Simulation summary

Ti5Al2C3 (R-3m), In substituting for Al, 16.7% In | r2SCAN | lattice parameter a 3.076 Å | c 48.79 Å | mean dopant-site bond length (CN = 12) 3.012 Å | relative variation of the volume per atom 1.207 %
BaSr<sub>3</sub>Zr<sub>4</sub>O<sub>12</sub> (Pm, No. 6) | r2SCAN | lattice parameter a 5.844 Å | length of lattice vector b 8.260 Å | c 5.862 Å
BaAg<sub>2</sub>InSn (Imm2, No. 44) | r2SCAN | lattice parameter a 4.733 Å | length of lattice vector b 4.855 Å | c 11.81 Å | theoretical density 7.177 g/cm^3 | average nearest-neighbour interatomic distance 2.969 Å | separation of the closest pair of atoms 2.784 Å
YZnRhGe<sub>2</sub> (I-4m2, No. 119) | r2SCAN | lattice parameter a 4.024 Å | c 10.81 Å | theoretical density 7.634 g/cm^3 | average nearest-neighbour interatomic distance 2.601 Å | separation of the closest pair of atoms 2.460 Å
MnRh<sub>2</sub>S<sub>4</sub> (I4<sub>1</sub>/amd, No. 141), point defect Pt<sub>Rh</sub>, substitution level 1/8 | r2SCAN | lattice parameter a 7.091 Å | c 10.01 Å | mean dopant-site bond length (CN = 6) 2.414 Å | relative variation of the volume per atom 0.366 %
Cu<sub>3</sub>AsS<sub>4</sub> (P-43m, No. 215), point defect Ti<sub>Cu</sub>, substitution level 1/12 | r2SCAN | lattice parameter a 5.316 Å | mean dopant-site bond length (CN = 4) 2.269 Å | relative variation of the volume per atom 3.231 %
NiAu2In, (100) film, about 8 Å thick ({110} on the underlying tetragonal axes) | PBEsol | lattice parameter a 4.036 Å | length of lattice vector b 7.903 Å | average nearest-neighbour interatomic distance 2.722 Å | geometric thickness (center to center of the outermost atoms) 6.601 Å
Sn<sub>2</sub>Ge<sub>13</sub>Si (P3m1, No. 156) | r2SCAN | lattice parameter a 4.074 Å | c 26.80 Å
Sn<sub>2</sub>CN<sub>2</sub>O (Pccn, No. 56), point defect Se<sub>N</sub>, substitution level 1/16 | r2SCAN | lattice parameter a 5.486 Å | length of lattice vector b 13.77 Å | c 5.655 Å | average nearest-neighbor distance at the doped site 1.849 Å | relative variation of the volume per atom 4.085 %
K<sub>2</sub>CaSnO<sub>4</sub> (P2/m, No. 10), point defect S<sub>O</sub> (next to 1 Ca and 2 Sn), substitution level 1/16 | r2SCAN | lattice parameter a 5.909 Å | length of lattice vector b 3.381 Å | c 6.561 Å | mean dopant-site bond length (CN = 3) 2.586 Å | relative variation of the volume per atom 4.472 %
PdNiAu<sub>2</sub>Sn<sub>6</sub> (P2<sub>1</sub>/c, No. 14) | r2SCAN | lattice parameter a 7.159 Å | length of lattice vector b 6.487 Å | c 11.79 Å | theoretical density 9.621 g/cm^3 | average nearest-neighbour interatomic distance 2.616 Å | lattice parameter β (conventional cell) 126.7 deg
LaIrSiN (P4/nmm), C substituting for N, 1 in 8 | r2SCAN | lattice parameter a 4.019 Å | c 8.252 Å | average nearest-neighbor distance at the doped site 1.820 Å | relative variation of the volume per atom 0.499 %
Sc4CuTe (P21/m) | r2SCAN | lattice parameter a 5.754 Å | length of lattice vector b 6.027 Å | c 8.068 Å
In<sub>4</sub>Al<sub>2</sub>N<sub>5</sub>P (P3m1, No. 156) | r2SCAN | lattice parameter a 3.517 Å | c 17.20 Å
Heusler Co<sub>2</sub>MnGa | PBEsol | lattice parameter a 5.633 Å | theoretical density 9.013 g/cm^3 | average nearest-neighbour interatomic distance 2.439 Å | separation of the closest pair of atoms 2.439 Å; vs expt.: a = 5.764 Å (X-ray diffraction)
V<sub>12</sub>CuGe<sub>3</sub> (Pmmm, No. 47) | r2SCAN | lattice parameter a 4.718 Å | length of lattice vector b 4.734 Å | c 9.423 Å
ZrFeNi<sub>4</sub> (F-43m, No. 216), point defect Pt<sub>Ni</sub>, substitution level 1/16 | r2SCAN | lattice parameter a 6.754 Å | mean dopant-site bond length (CN = 6) 2.483 Å | relative variation of the volume per atom 2.291 %
Zr<sub>2</sub>Ta<sub>2</sub>WC<sub>5</sub> (C2/m, No. 12) | r2SCAN | lattice parameter a 5.548 Å | length of lattice vector b 3.203 Å | c 13.19 Å
NiAgAl<sub>3</sub> (P3m1, No. 156) | r2SCAN | lattice parameter a 4.176 Å | c 5.101 Å
SrCuIn3 (I4mm), Fe substituting for Cu, 1 in 5 | PBEsol | lattice parameter a 4.575 Å | c 11.61 Å | mean dopant-site bond length (CN = 5) 2.603 Å | relative variation of the volume per atom 0.474 %
FePd<sub>3</sub>Cu (Cmcm, No. 63) | PBEsol | lattice parameter a 3.885 Å | length of lattice vector b 17.89 Å | c 3.871 Å | theoretical density 10.83 g/cm^3 | average nearest-neighbour interatomic distance 2.589 Å | separation of the closest pair of atoms 2.578 Å
MnPdNiAu (I-4m2, No. 119), point defect Zn<sub>Ni</sub>, substitution level 1/8 | r2SCAN (remark: doubtful) | lattice parameter a 3.928 Å | c 7.494 Å | mean dopant-site bond length (CN = 12) 2.757 Å | relative variation of the volume per atom 0.582 %
MgScInS<sub>4</sub> (Imma, No. 74), point defect Cl<sub>S</sub> (next to 1 In, 1 Mg and 2 Sc), substitution level 1/16 | r2SCAN | lattice parameter a 7.584 Å | length of lattice vector b 7.565 Å | c 10.77 Å | mean dopant-site bond length (CN = 4) 2.765 Å | relative variation of the volume per atom 1.018 %
La<sub>8</sub>Ge<sub>5</sub>Sn (I-4, No. 82) | r2SCAN | lattice parameter a 9.479 Å | c 9.467 Å